At the SevenNet-l3i5 (machine-learned potential) level, Hf₄TiCN₄ [R3m] shows a Voigt–Reuss–Hill shear modulus of 127.2 GPa, a VRH Young's modulus of 324.8 GPa, a c11 of 406.6 GPa, a c12 of 161.2 GPa, a c13 of 167.7 GPa and a c33 of 381.8 GPa. When Hf4TiCN4 (alloy, Fm-3m) is measured, the Young's modulus is 410 GPa (sound velocity). At the PET-OMat-S (machine-learned potential) level, TaNbAs2 [Imm2] (-0.5% biaxial strain in the (001) plane) shows a lowest optical phonon frequency at Γ (imaginary shown as negative) of 131.3 1/cm. According to HSE06 hybrid DFT, a sheet of C (+0.5% uniaxial strain in its plane, at right angles to a shortest lattice vector) (remark: doubtful) has a work function of 4.32 eV. According to PBE+D3(BJ), CsCuF₂ [R3̄m] has a calculated E_g of 0.47 eV.